First-principles data

Within PBE0@PBE, monoclinic SnSi2O6 (space group #5) (ε_biax = -0.8% in the (001) plane) is found to have a calculated E_gap of 6.00 eV.
Within mBJ, Sc6InN7 (space group C2/m) (+6.75% shear strain between [010] and [100]) is found to have a calculated E_gap of 1.30 eV.
monoclinic YGa2AlN4 (space group #6) was studied in PBE0@PBE, where its calculated E_gap equals 3.62 eV.
Within HSEsol, tetragonal Na2Mn2AsSb (space group #99) (ε_biax = -2.25% in the (001) plane) is found to have a calculated E_gap of 1.26 eV.
In experiments on Si (crystalline, Fd-3m) at ambient pressure, the band gap is 1.1 eV. diamond cubic Si (space group #227) (at p = 1.5 GPa) was studied in GW (G₀W₀@PBE), where its calculated E_gap equals 1.01 eV.
hexagonal ordered Zr0.5Ti0.5As (space group #187) (ordering with P-6m2 symmetry, 27% of pairs unlike) was studied in BLYP, where its calculated E_gap equals 0.00 eV.
When SnSSe (alloy, P-3m1) is measured, the band gap is 1.59 eV (nanostructure, diffuse reflectance). trigonal SnSSe (space group #164) (ε_biax = +1% in the (0001) plane) was studied in HSE06@PBE, where its calculated E_gap equals 1.36 eV.
As measured, SiO2 (phase not stated) has a band gap of 9.0 eV (indirect). α-cristobalite SiO2 (space group #92) was studied in HSE06@PBE, where its calculated E_gap equals 7.37 eV.
orthorhombic KYPt2Sb2 (space group #25) was studied in r2SCAN meta-GGA, where its calculated E_gap equals 0.00 eV.
monoclinic HfZrSn2O8 (space group #3) was studied in r2SCAN meta-GGA, where its calculated E_gap equals 3.82 eV.
As measured, Ta2O5 (phase not stated) has a band gap of 3.9 eV. Within HSE06@PBE, orthorhombic Ta2O5 (space group #65) is found to have a calculated E_gap of 3.95 eV.
In experiments on unstrained MgSiN2 (Pna21), the band gap is 5.6 eV (X-ray emission and absorption). orthorhombic MgSiN2 (space group Pna21) (+2% uniaxial strain along [100]) was studied in HSE06@PBE, where its calculated E_gap equals 5.23 eV.
monoclinic BAl7N8 (space group #6) was studied in GLLB-SC, where its calculated E_gap equals 6.54 eV.
Within HSE06@PBE, trigonal Ca2AsCl (space group #156) is found to have a calculated E_gap of 2.35 eV.
Within HSEsol, cubic perovskite CaHfO3 (space group Pm-3m) (at 1.5 GPa) is found to have a calculated E_gap of 5.21 eV.
As measured, unstrained Mo (Im-3m) has a band gap of 0 eV (a metal, no gap). Mo (space group Im-3m) (+2.4% uniaxial strain along [111]) was studied in DFT (PBEsol), where its calculated E_gap equals 0.00 eV.
Within HSEsol, hexagonal RbScO2 (space group #194) (ε_biax = -3% in the (0001) plane) is found to have a calculated E_gap of 4.94 eV.
In experiments on CdTe (cubic, F-43m), the band gap is 1.44 eV (direct). hexagonal CdTe (space group #181) was studied in GW (G₀W₀@PBE) (remark: doubtful: the step to a band edge, which was taken from another method's bands, may not hold here), where its calculated E_gap equals 0.69 eV.
Within HSE06@PBE, a sheet of Bi2Sb4Se6Te3 is found to have a calculated E_gap of 1.23 eV.
Within DFT (PBEsol), monoclinic Na2O6IBr (space group #8) is found to have a calculated E_gap of 3.87 eV.
In the lab, Mg0.4Zn0.6O (alloy, wurtzite, P63mc) shows an optical gap of 4.35 eV (film, 298 K, approximate, excitonic absorption edge, barrier layers, optical transmittance). Within DFT-LDA, orthorhombic ordered Mg0.4Zn0.6O (space group #44) (ε_biax = +0.5% in the (001) plane) is found to have a calculated E_gap of 1.58 eV.
Within GW (G₀W₀@LDA), tetragonal CsKMgTe2 (space group #115) is found to have a calculated E_gap of 2.36 eV.
cubic CsSnBr3 (space group #221) (ε_biax = -1% in the (110) plane) was studied in DFT-LDA (remark: doubtful: the gap is so narrow that the bands may be crossed or inverted), where its calculated E_gap equals 0.13 eV.
In experiments on unstrained Mg (P63/mmc), the band gap is 0 eV (a metal, no gap). Within RPBE, hcp Mg (space group P63/mmc) (+2% biaxial strain in the (0001) plane) is found to have a calculated E_gap of 0.00 eV.
ZrGe2SiO8 (space group P3) was studied in HSE06@PBE, where its calculated E_gap equals 5.43 eV.
Experimentally, GaAs (F-43m) has a band gap of 1.42 eV (300 K, bulk). wurtzite GaAs (space group P63mc) was studied in PBE0@PBE, where its calculated E_gap equals 1.92 eV.
Within DFT (PBEsol), rhombohedral SnCdTe2 (space group #166) (with the lattice vectors of PbCdTe2) is found to have a calculated E_gap of 0.00 eV.
Within DFT (PBE), trigonal SrAl2Ga2 (space group #164) is found to have a calculated E_gap of 0.00 eV.
When LaSi (Pnma) is measured, the band gap is 0 eV (metallic, no gap). Within PBE+D4, FeB-type LaSi is found to have a calculated E_gap of 0.00 eV.
orthorhombic In2Ga2SeTe3 (space group #42) (ε_biax = -3% in the (100) plane) was studied in HSE06 hybrid DFT, where its calculated E_gap equals 0.31 eV.
Within r2SCAN meta-GGA, Ga2AlSbAs2 (space group P3m1) (-3% uniaxial strain along [11-20]) is found to have a calculated E_gap of 0.00 eV.
Within optB86b-vdW, trigonal InGa2As2Sb (space group #156) is found to have a calculated E_gap of 0.00 eV.